[PET-OMat-S (machine-learned potential)] NiCuZn2 in Pmmm, #47, +1.2% biaxial strain parallel to (010): lowest q = 0 optical phonon frequency ν_opt (minus sign if imaginary) = 132.9 cm^-1
[revPBE] PbSnNb2O6 in P4/mmm, +2.4% biaxial strain in the (100) plane: theoretical band gap = 0.00 eV
[AM05] WGeSi in Amm2, #38, under uniaxial strain of +1% in the [010] direction (remark: doubtful): mean density of states in a window of roughly ±0.4 eV centred on E_F = 0.177 states/eV per atom
[WC] hexagonal WC in P-6m2, #187, [1-100]–[11-20] shear strain: +3.6%: mean density of states in a window of roughly ±0.2 eV centred on E_F = 0.144 states/eV per atom, elastic strain energy = 9.798 meV per atom, shear component of the stress tensor = 8.703 GPa
[PBE+D3(BJ)] Na2MgSn in P6_3/mmc, #194 (remark: doubtful: the cell isn't fully relaxed): mean atomic volume = 27.1 A^3/atom [expt.: volume 27.85 Å³/atom (293 K, diffraction)]
[LDA] CrSe2 in P63/mmc, -2% biaxial strain in the (0001) plane: mean atomic volume = 17.4 A^3/atom
[GGA-PBEsol] ZrSe2, sheet: average nearest-neighbor distance ⟨d_NN⟩ = 2.674 Å, thickness d from the bottommost to the topmost atom = 3.159 Å, lattice parameter along the a axis = 3.738 Å, mean Zr-site bond distance (CN = 6) = 2.674 Å
[GGA-PBEsol] Fe in Fm-3m, #225 (remark: doubtful): second-order elastic constant C44 = 272.6 GPa, VRH Poisson's ratio = 0.248, longitudinal wave velocity of the polycrystalline aggregate = 7.877 km/s, transverse elastic wave velocity in the polycrystal = 4.562 km/s, Debye temperature derived from elastic moduli = 699.7 K [expt.: Fe (Im-3m): Poisson's ratio 0.28 (welded), longitudinal speed of sound 5.95 km/s (polycrystal, 295 K), transverse speed of sound 3.2 km/s (isotropic average), Debye temperature 464 K (single crystal, from elastic constants, from literature single-crystal elastic constants)]
[PET-OMAD-S (machine-learned potential)] Ti2HfMoSi4 in Pmm2, #25 (remark: doubtful: it relaxed to a cell whose proportions differ from the given one's by over 8%): lowest q = 0 optical phonon frequency ν_opt (minus sign if imaginary) = 88.47 cm^-1
[PET-OMat-S (machine-learned potential)] Sr2FeTeO6 in I4/m, #87: lowest q = 0 optical phonon frequency ν_opt (minus sign if imaginary) = -43.05 cm^-1
[revPBE] GaAl3N4 in P-43m, #215: theoretical band gap = 3.19 eV [expt.: Al0.75Ga0.25N (alloy, wurtzite, P63mc): band gap 5.25 eV (film, 300 K, deep-UV photoluminescence)]
[HSE] Hg2SSe in P-4m2, #115, in the Cd2SSe lattice: theoretical band gap = 0.16 eV
[AM05] PdCo in R-3m, #166 (remark: not the ground state): magnetic moment per atom = 0.00 μB per atom [expt.: PdCo (phase not stated): saturation moment per atom 1.16 μB]
[r²SCAN] SrAl2ZrO6 in R32, #155: ρ_calc = 5.343 g/cm3, average nearest-neighbor distance ⟨d_NN⟩ = 1.958 Å, lattice parameter along the a axis = 5.262 Å, cell length c = 12.78 Å, mean Sr-site bond distance (CN = 12) = 2.653 Å
[PET-OMat-S (machine-learned potential)] NaNiO2 in P2_1/c, #14, +1% biaxial strain parallel to (001): mean atomic volume = 10.4 A^3/atom [expt.: unstrained NaNiO2 (C2/m): volume 9.98 Å³/atom (diffraction)]
[PBE+D3] β-Si3N4 in P6_3/m, #176, [11-20]–[1-100] shear strain: +1.5%: hole effective mass m_h* harmonically averaged over directions = 1.003 m₀, elastic strain energy = 0.793 meV per atom, shear component of the stress tensor = 1.570 GPa
[GGA-PBEsol] Ba2BiTaO6 in Amm2, #38: ρ_calc = 7.572 g/cm3, average nearest-neighbor distance ⟨d_NN⟩ = 2.149 Å, lattice parameter along the a axis = 8.310 Å, unit-cell parameter b = 6.278 Å, cell length c = 6.395 Å, mean Ba-site bond distance (CN = 3) = 2.784 Å
[rev-vdW-DF2] ZrReSe4 in P-6m2, #187, under uniaxial strain of +2.4% in the [11-20] direction: mean density of states in a window of roughly ±0.2 eV centred on E_F = 0.570 states/eV per atom
[LAK] KLaHfTiO6 in F-43m, #216: electron band mass = 0.72 m₀
[CHGNet 0.3.0 (machine-learned potential)] In2Si2O7 in C2/m, -1% biaxial strain in the (001) plane: mean atomic volume = 12.3 A^3/atom [expt.: unstrained In2Si2O7 (C2/m): volume 11.89 Å³/atom (300 K, diffraction)]
[GGA-PBE] PdCrO2 in C2/m, #12, under uniaxial strain of +1.5% in the [010] direction: lattice parameter along the a axis = 4.979 Å, unit-cell parameter b = 3.021 Å, cell length c = 6.298 Å, ρ_calc = 6.898 g/cm3, average nearest-neighbor distance ⟨d_NN⟩ = 1.990 Å, distance from chromium to the closest atom in its first coordination shell = 1.978 Å
[GGA-PBE] InGaAl2O6 in R3, #146, -3.6% biaxial strain parallel to (10-10): theoretical minimum direct energy gap = 3.609 eV
[B3LYP] Zr3Ge3N8 in C2, #5, +0.5% biaxial strain parallel to (100): theoretical band gap = 3.14 eV
[GGA-PBEsol] InCuO in Cmme, #67 (remark: doubtful): cell length c = 3.988 Å
[PET-OMat-S (machine-learned potential)] AgCuAl2 in R3m, #160: lowest q = 0 optical phonon frequency ν_opt (minus sign if imaginary) = 68.17 cm^-1
[GGA-PBEsol] PdRuSi in P-62m, #189: magnetic moment per atom = 0.08 μB per atom
[GGA-PBE] Ba2ScTaO6 in P4/mmm, #123, +1% biaxial strain parallel to (110): mean atomic volume = 14.6 A^3/atom
[PET-MAD-S 1.6+D3(BJ) (machine-learned potential)] B2NP in P-6m2: second-order elastic constant C44 = 8.77 GPa, VRH Poisson's ratio = 0.301
[r²SCAN] K2La2Si3O10 in I4/mmm, #139: electron band mass = 0.47 m₀
[PBE+D3(BJ)] W2MoVS8 in Pmm2, +2% uniaxial strain along [001]: lattice parameter along the a axis = 3.138 Å, unit-cell parameter b = 11.85 Å, cell length c = 5.572 Å, ρ_calc = 6.177 g/cm3, average nearest-neighbor distance ⟨d_NN⟩ = 2.381 Å, distance from molybdenum to the closest atom in its first coordination shell = 2.389 Å
[WC] Ru3Rh in P-6m2, #187, -1.5% (0001) biaxial strain, out-of-plane dimension fixed: mean density of states in a window of roughly ±0.2 eV centred on E_F = 0.864 states/eV per atom, Fermi-surface average of v_F = 5.388 10⁵ m/s
[GGA-PBE] rock-salt LaTe in Fm-3m, #225: mean atomic volume = 34.2 A^3/atom [expt.: volume 33.11 Å³/atom (diffraction)]